Calculated properties

compound & method & result & observed \\
\hline
melilite-type Sr₂ZnGe₂O₇ & r2SCAN & cell volume per atom 15 Å^3/atom & volume = 14.75 Å³/atom (diffraction) \\
3R-ZrCl₂ & r2SCAN+D3 & density ρ 4.19 g/cm³; E_compound − E_competing phases -103 meV atom⁻¹ & - \\